Simulation summary

1. C₈H₂₀AsLiO₄ (C2/c, No. 15): rVV10 lowest Γ-point phonon frequency excluding acoustic modes (imaginary reported as negative) 26.31 cm⁻¹
2. SrPtCuGa₂ (P4/nmm, No. 129), +0.5% (001) biaxial strain: r2SCAN strain along the (001) plane normal -0.767 %
3. Ge5Si4C (Imm2), at 2.5 GPa: r2SCAN computed E_g 0.00 eV
4. Li₁₀Zn₄O₉ (P4₂/nmc, No. 137): PET-OMat-S (machine-learned potential) atomic volume 9.8 Å^3/atom
5. C₄H₄FN₃O (P2₁/c, No. 14): PBEsol+D3(BJ) computed E_g 2.99 eV
6. PtNO₂F₆ (Cmmm, No. 65), -1.6% [010] uniaxial strain: rev-vdW-DF2 computed E_g 0.00 eV
7. Pb2STe (Cm): HSE06 formation energy -0.48 eV/atom
8. ScTiHf₂Pd₁₂ (I4/mmm, No. 139), -1% [100] uniaxial strain: SOGGA computed E_g 0.00 eV
9. TiCrIr6 (P4/mmm): r2SCAN computed E_g 0.00 eV
10. disodium oxide (Na₂O) (Pnma, No. 62): PBEsol atomic volume 13.2 Å^3/atom [experiment: Na2O (Fm-3m): volume 14.25 Å³/atom (diffraction)]
11. InAlO3 (R3c), -1% biaxial strain in the (10-10) plane: GW (G0W0 from HSE06) computed direct gap E_g,dir 4.846 eV
12. Sn5C4O (Immm), +3% biaxial strain in the (001) plane, other dimensions held: r2SCAN (remark: doubtful) total energy per atom referenced to zero strain 27.02 meV/atom
13. Cu₂HgSnSSe₃ (Cm, No. 8), -1% [001] uniaxial strain: LDA computed E_g 0.00 eV
14. RbReO4 (I41/a): PBEsol0 computed direct gap E_g,dir 6.443 eV
15. BaSi4O9 (C2): r²SCAN+rVV10 formation energy -3.11 eV/atom
16. Ag₂NiAl₄ (R3̄m, No. 166): HSE06 (remark: without LO-TO splitting) highest Γ-point phonon frequency 292 cm⁻¹
17. MnGe₂ (P4/mmm, No. 123), spin-paired calculation: LDA computed E_g 0.00 eV
18. Ni3Co (P63/mmc), -1.2% biaxial strain in the (0001) plane: PBEsol D(E) averaged from about 0.2 eV below to about 0.2 eV above E_F 1.484 states/eV per atom, spin polarisation of the electronic states near the Fermi level -79.20 %, highest spin magnetic moment among all atomic sites 1.713 μ_B, total energy per atom referenced to zero strain 4.459 meV/atom, average in-plane stress (tensile positive) -6.011 GPa [experiment: unstrained Ni3Co (alloy, Fm-3m): ordered moment 1.9 μB (for Co, neutron diffuse scattering)]
19. ordered Mg₀.₂₅Cd₀.₇₅Se (P2₁/m, No. 11): LDA D(E) averaged from about 0.4 eV below to about 0.4 eV above E_F 0.276 states/eV per atom
20. LaPdCuGa (R3m, No. 160): PBEsol D(E) averaged from about 0.2 eV below to about 0.2 eV above E_F 0.667 states/eV per atom, mean carrier speed at the Fermi energy 4.490 10⁵ m/s
21. ordered Mg₁.₅Zn₀.₅PbS₂Se (P1, No. 1): r²SCAN-L reciprocal of the direction-averaged inverse hole effective mass 1.212 m_0
22. C5H12N2S (P21/c): r²SCAN+D3(BJ) (remark: doubtful: two programs disagree under rVV10) atomic volume 8.8 Å^3/atom [experiment: volume 9.82 Å³/atom (293 K, diffraction)]
23. GdNi₄Ga₂Al (R3̄m, No. 166): MS-PBEl magnetic moment 0.89 μB/atom
24. PdPt₄Ni₃ (I4/mmm, No. 139): HSE06 magnetic moment 0.62 μB/atom